Computed values

trigonal Li2Ni7O8 (P-3m1); r²SCAN+U; heat of formation: -1.37 eV atom⁻¹
tetragonal La2Rh2In (P4/mbm); DFT (r2SCAN); bulk modulus K: 86 GPa
triclinic iridium disulfide (IrS2) (P-1); DFT (r2SCAN); atomic volume: 18.9 Å³ per atom; vs experimental value: IrS2 (Pnma): volume = 16.54 Å³/atom (diffraction)
tetragonal AgBi2O4 (P4/ncc); DFT (r2SCAN); volumetric mass density: 8.29 g/cm³; signed distance to the hull of all other phases (positive above): 20 meV atom⁻¹; E_coh: 3.64 eV atom⁻¹
tetragonal ScV2N (P4/nmm), (001) face; DFT (r2SCAN); electron work function: 2.93 eV
rhombohedral NaHf4N5 (R-3m); DFT (r2SCAN); volumetric mass density: 11.00 g/cm³; signed distance to the hull of all other phases (positive above): 22 meV atom⁻¹; E_coh: 6.79 eV atom⁻¹; density of states at the Fermi level: 0.13 per eV per atom
triclinic RbBa16V7I48 (P-1); r²SCAN+U+rVV10; atomic volume: 40.0 Å³ per atom
tetragonal K2HgSiO4 (I-4); DFT (r2SCAN); net magnetic moment μ: 0.00 μ_B/atom
monoclinic Bi23MoSbAs7Te24 (Cm), (201) face; r²SCAN+rVV10; surface energy: 0.34 J/m²
orthorhombic Ti5Si2Te2 (Cmce); DFT (r2SCAN); net magnetic moment μ: 0.00 μ_B/atom
RbGaC9Te2 (Fmmm); DFT (r2SCAN); atomic volume: 19.4 Å³ per atom
tetragonal CeHfO4 (I4_1/a), (101) face; DFT (r2SCAN); surface energy: 1.17 J/m²
tetragonal Pt4Sn (P4/m); DFT (PBEsol); area-averaged γ of the equilibrium crystal shape (ECS): 1.57 J/m²; flatness of the Wulff polyhedron: 1; elongation of the Wulff polyhedron: 1.01; equilibrium crystal shape (ECS) sphericity Ψ: 0.92; energy of formation of a 5 nm nanocrystal: -0.081 eV atom⁻¹
orthorhombic Ga2SbAsSe2 (Pbam); DFT (r2SCAN); heat of formation: -0.48 eV atom⁻¹
monoclinic Ag8Cu8Al16GeS31 (Cm); r²SCANh; net magnetic moment μ: 0.00 μ_B/atom
scandium aluminate perovskite, gap: G0W0, wavelength: 193, thickness: 500; r²SCAN with independent particles and G0W0's gap, at 193 nm; n at 193 nm (for ħω < direct E_g): 2.16; birefringence at 193 nm (if below the direct band gap): 0.080
tetragonal Sr4Ti3GeO12 (P4/mnc), (110) face; DFT (r2SCAN); surface energy: 1.26 J/m²
Mo4TcAs4 (I4/m), (110) surface; DFT (r2SCAN); r2SCAN E_ads(H2O, molecular): -0.67 eV
NaB3As (P-3m1); DFT (r2SCAN); area-averaged γ of the equilibrium crystal shape (ECS): 0.54 J/m²; percentage of total facet area from the dominant form in the equilibrium morphology: 73 %; flatness of the Wulff polyhedron: 5.89; elongation of the Wulff polyhedron: 1; equilibrium crystal shape (ECS) sphericity Ψ: 0.56; energy of formation of a 5 nm nanocrystal: -0.082 eV atom⁻¹
monoclinic Ca8Gd15MnO32 (C2/m); DFT (r2SCAN); bulk modulus K: 113 GPa
orthorhombic Ni5Cu7 (Cmmm), (201) face; the study of adsorption in BEEF-vdW (on RPBE's structures); BEEF-vdW error estimate for E_ads(H): 0.08 eV; BEEF-vdW error estimate for E_ads(S): 0.19 eV; Bayesian error estimate (BEEF-vdW) for the difference in hydrogen and sulfur adsorption energies: 0.14 eV
tetragonal FePd2Au2 (I4/mmm); DFT (r2SCAN) (remark: the magnetic order is undecided); net magnetic moment μ: 0.00 μ_B/atom
NaLaTi2O6 (R3); a fit to the RPA's screening (on r²SCAN's bands); reciprocal screening length: 1.42 Å⁻¹
tetragonal Zr2N (P4/mmm), (110) face; DFT (r2SCAN); surface energy: 1.55 J/m²
triclinic Ti6Sn4W3MoO32 (P1); r²SCAN+rVV10; atomic volume: 11.2 Å³ per atom
orthorhombic tantalum nickel selenide; r²SCAN+rVV10; formation energy of the most stable exchange antisite pair: 2.42 eV
Ca2CuGa2As3 (P-6m2); r²SCAN+rVV10; G-modulus: 46 GPa; E: 113 GPa
triclinic C2SF6 (P-1); r²SCAN+rVV10; atomic volume: 13.0 Å³ per atom
trigonal Ni6GaGe2Sb (P3m1); DFT (r2SCAN); bulk modulus K: 166 GPa
trigonal Ta2ZnC (P-3m1); DFT (PBEsol); heat of formation: -0.46 eV atom⁻¹
orthorhombic Fe2Ni6P (Cmmm); DFT-LDA; atomic volume: 10.6 Å³ per atom
monoclinic CuIr8O18 (P2/m); DFT (r2SCAN); area-averaged γ of the equilibrium crystal shape (ECS): 1.24 J/m²; percentage of total facet area from the dominant form in the equilibrium morphology: 42 %; flatness of the Wulff polyhedron: 1.58; elongation of the Wulff polyhedron: 1.24; equilibrium crystal shape (ECS) sphericity Ψ: 0.86; energy of formation of a 5 nm nanocrystal: -0.745 eV atom⁻¹